First-principles data

monoclinic AsB5GaSb5 (Cm) / r2SCAN meta-GGA / mass per unit volume 5.933 g/cm3 / mean nearest-neighbour (NN) spacing 2.239 Å / a-axis lattice constant 14.06 Å / unit cell dimension b 3.730 Å / c-axis length 8.969 Å / conventional-cell β 106.0 deg
hexagonal AsHf3PS3 (P-6) / GGA-PBEsol / mass per unit volume 7.960 g/cm3 / mean nearest-neighbour (NN) spacing 2.541 Å / a-axis lattice constant 7.073 Å / c-axis length 3.551 Å / avg. distance from As to its 6 NNs 2.847 Å / avg. distance from P to its 6 NNs 2.753 Å
tetragonal CaS3SeSn3 (P4/mmm) / GGA-PBEsol / mass per unit volume 4.914 g/cm3 / mean nearest-neighbour (NN) spacing 2.888 Å / a-axis lattice constant 5.782 Å / c-axis length 5.776 Å / avg. distance from Se to its 6 NNs 2.890 Å / avg. distance from S to its 6 NNs 2.890 Å
In2Al6As5N3 (Pm) / r2SCAN meta-GGA / mass per unit volume 4.572 g/cm3 / mean nearest-neighbour (NN) spacing 2.130 Å / a-axis lattice constant 6.232 Å / unit cell dimension b 3.677 Å / c-axis length 12.81 Å / conventional-cell β 90.17 deg
monoclinic C2GeSi4Sn (Pm) / GGA-PBE / mass per unit volume 3.997 g/cm3 / mean nearest-neighbour (NN) spacing 2.059 Å / a-axis lattice constant 5.141 Å / unit cell dimension b 3.635 Å / c-axis length 7.285 Å / conventional-cell β 90.36 deg
monoclinic GeO4Sn (C2) / GGA-PBE / mass per unit volume 3.638 g/cm3 / mean nearest-neighbour (NN) spacing 1.849 Å / a-axis lattice constant 9.335 Å / unit cell dimension b 5.378 Å / c-axis length 9.288 Å / conventional-cell β 91.46 deg
cubic Pb4SeTe3 (Pm-3m) / r2SCAN meta-GGA / mass per unit volume 7.962 g/cm3 / mean nearest-neighbour (NN) spacing 3.228 Å / a-axis lattice constant 6.457 Å / avg. distance from Te to its 6 NNs 3.228 Å / avg. distance from Se to its 6 NNs 3.228 Å
monoclinic C4GeSi4Sn7 (Cm) / r2SCAN meta-GGA / mass per unit volume 5.967 g/cm3 / mean nearest-neighbour (NN) spacing 2.214 Å / a-axis lattice constant 10.50 Å / unit cell dimension b 6.281 Å / c-axis length 8.978 Å / conventional-cell β 90.47 deg
trigonal Fe8HfTaZr2 (P3m1) / GGA-PBEsol / mass per unit volume 10.24 g/cm3 / mean nearest-neighbour (NN) spacing 2.545 Å / a-axis lattice constant 4.836 Å / c-axis length 7.915 Å / avg. distance from Hf to its 16 NNs 2.876 Å / avg. distance from Ta to its 16 NNs 2.857 Å
cubic Al3Ni (Pm-3m) / GGA-PBEsol / mass per unit volume 4.197 g/cm3 / mean nearest-neighbour (NN) spacing 2.693 Å / a-axis lattice constant 3.809 Å / avg. distance from Al to its 12 NNs 2.693 Å / avg. distance from Ni to its 12 NNs 2.693 Å [expt.: Al3Ni (ε, Pnma): density = 3.95 g/cm³]
Rb2TaNbO6 (I4mm) / GGA-PBE / mass per unit volume 5.282 g/cm3 / mean nearest-neighbour (NN) spacing 2.101 Å / a-axis lattice constant 5.439 Å / c-axis length 11.49 Å / avg. distance from Nb to its 5 NNs 1.945 Å / avg. distance from Ta to its 5 NNs 1.954 Å
trigonal Au3CsS2 (P-3m1) / GGA-PBE / mass per unit volume 6.514 g/cm3 / mean nearest-neighbour (NN) spacing 2.620 Å / a-axis lattice constant 6.431 Å / c-axis length 5.608 Å [expt.: a = 6.192 Å (single crystal, single-crystal diffraction)]
monoclinic IrNi5Pd2Si8 (Cm) / GGA-PBEsol / mass per unit volume 7.455 g/cm3 / mean nearest-neighbour (NN) spacing 2.312 Å / a-axis lattice constant 10.56 Å / unit cell dimension b 6.705 Å / c-axis length 7.824 Å / conventional-cell β 132.1 deg
rhombohedral AlGa2InS6 (R3) / GGA-PBEsol / mass per unit volume 4.215 g/cm3 / mean nearest-neighbour (NN) spacing 2.404 Å / a-axis lattice constant 6.216 Å / c-axis length 16.73 Å / avg. distance from Al to its 6 NNs 2.431 Å / avg. distance from In to its 6 NNs 2.598 Å
CsSrI2Cl (Pm) / GGA-PBE / mass per unit volume 3.500 g/cm3 / mean nearest-neighbour (NN) spacing 3.196 Å / a-axis lattice constant 6.555 Å / unit cell dimension b 5.625 Å / c-axis length 6.561 Å / conventional-cell β 90.61 deg
SnPb3Se4 (Pm-3m) / r2SCAN meta-GGA / mass per unit volume 7.569 g/cm3 / mean nearest-neighbour (NN) spacing 3.071 Å / a-axis lattice constant 6.142 Å / avg. distance from Pb to its 6 NNs 3.071 Å / avg. distance from Sn to its 6 NNs 3.071 Å